DFT results

[HSE06@PBE] Ga2SiO5 (space group Pnnm), (010) biaxial strain, ε∥ = +1%, ε⊥ = 0: computed band gap = 4.81 eV
[SevenNet-0 (machine-learned potential)] Fe3Si (space group Fm-3m): mean atomic volume = 11.0 Å³ per atom; vs experiment: volume = 11.24 Å³/atom (diffraction)
[rev-vdW-DF2] Mo3NbS7Se (space group P3m1) (remark: doubtful: it includes the strain energy of another functional's geometry): formation enthalpy = -1.02 eV/atom
[r²SCAN] TaHfSi2 (space group P4/mmm): elastic Debye temperature θD = 333.7 K
[r²SCAN] KCuH3 (space group I4/mcm), +3% biaxial strain in the (001) plane: ΔE vs. the undeformed cell = 2.521 meV atom⁻¹, half-trace of the in-plane stress tensor (compression negative) = 1.486 GPa
[HSE06@PBE] InGaAl2O6 (space group R3), at 2.5 GPa: computed lowest direct bandgap = 5.185 eV
[GGA-PBEsol] Sb2S3, 2D form: VBM depth below vacuum = 5.79 eV
[PBE+D4] ordered GaTe0.5Se0.5 (space group P-6m2), P-6m2 chemical order, 5% hetero-pairs (remark: doubtful: it includes the strain energy of another functional's geometry): formation enthalpy = -0.39 eV/atom
[GGA-PBE] antiperovskite RhFe3N: mass density = 8.334 g cm⁻³, average nearest-neighbor distance = 2.080 angstrom, lattice parameter a = 3.841 angstrom, ⟨dNN⟩ (Rh site, 12-fold coordination) = 2.716 angstrom
[DFT-LDA] 2H-SiC (space group P63mc): single-crystal elastic constant C33 = 563.7 GPa, single-crystal elastic constant C44 = 153.9 GPa, Poisson's ratio (Voigt–Reuss–Hill average) = 0.178, calculated Vickers hardness (empirical relation) = 28.63 GPa, speed of sound (longitudinal, polycrystalline) = 12.18 km s⁻¹, S-wave velocity of the polycrystalline material = 7.624 km s⁻¹; vs experiment: SiC (alpha, P63mc): Knoop hardness = 2480 kgf/mm², or 24.32 GPa (abrasive grade, about 98% SiC); SiC (phase not stated): Poisson's ratio = 0.16 (ceramic, hot-pressed), longitudinal speed of sound = 13.06 km/s (approximate), transverse speed of sound = 7.49 km/s
[GGA-PBEsol] LiBiCl6 (space group R-3), +1% uniaxial strain along [0001]: frequency of the lowest Γ-point optical mode (negative values denote imaginary frequencies) = 66.49 1/cm
[GGA-PBEsol] PdFe2 (space group P-3m1): mean atomic volume = 12.7 Å³ per atom
[revPBE] SnLi4H4 (space group I4/m): computed band gap = 0.00 eV
[GGA-PBEsol] B2 RbI, under biaxial strain of +2% in the (001) plane: ΔE vs. the undeformed cell = 2.932 meV atom⁻¹, half-trace of the in-plane stress tensor (compression negative) = 0.632 GPa
[GFN1-xTB (tight binding)] W2MoReS8 (space group Imm2), -1.2% uniaxial strain along [100] (remark: doubtful: it relaxed to a cell whose proportions differ from the given one's by over 8%): mean atomic volume = 17.1 Å³ per atom
[GGA-PBEsol] WNa2O4 (space group Fd-3m), uniaxially strained by -4.5% along [111], zero transverse strain: average nearest-neighbor distance = 1.934 angstrom, shortest W–neighbor distance in the first coordination shell = 1.781 angstrom, distance from tungsten to the furthest atom in its first coordination sphere = 1.784 angstrom